crystal; symmetry; system; experiment; theory; remark; highest phonon wavenumber at q = 0 (without LO–TO splitting) [cm-1]
tetragonal K2TeBr4; I4/mmm; -; -; LDA; without LO-TO splitting; 170
tetragonal Ag2MgGeSe4; I-4; -; -; r²SCAN; without LO-TO splitting; 279
orthorhombic CaK2H3F; Immm; +0.5% isotropic strain within the (001) plane; -; r²SCAN; without LO-TO splitting; 1258
NaRb2TlF6; R-3; -; -; r²SCAN; without LO-TO splitting; 486
monoclinic SnBrI3; P21; 3 GPa; -; rVV10; without LO-TO splitting; 243
cubic Sc3LaS4; Pm-3m; -; -; HSE; without LO-TO splitting; 386
tetragonal Co2MgB2; I4/mmm; -; -; MACE-MPA-0 (machine-learned potential); without LO-TO splitting; 518
tetragonal HfZnCu2S4; I-42m; (001) biaxial strain, ε∥ = +1.6%, ε⊥ = 0; -; r²SCAN; without LO-TO splitting; 363
triclinic ZnAg2GeTe2Se2; P1; -; -; r²SCAN; without LO-TO splitting; 248
monoclinic Ti2In2O7; C2/m; (001) biaxial strain, ε∥ = -3%, ε⊥ = 0; -; GGA-PBEsol; without LO-TO splitting; 928
wurtzite magnesium selenide; -; +1.2% isotropic strain within the (10-10) plane; -; GGA-PBEsol; without LO-TO splitting; 287
monoclinic seleninyl difluoride; P21/m; 2 GPa; -; rVV10; without LO-TO splitting; 964
HgZn3S2Se2; Pmm2; -; -; GGA-PBEsol; without LO-TO splitting; 302
tetragonal Au4Rb6BrCl; I4/mmm; -; -; BEEF-vdW; without LO-TO splitting; 105
rhombohedral Al3In2P4As; R3m; -; -; PET-OMAD-S (machine-learned potential); without LO-TO splitting; 434
rock-salt strontium monoxide; -; -; highest zone-centre phonon 227 cm⁻¹ (infrared dielectric response); r2SCAN+D4; without LO-TO splitting; 217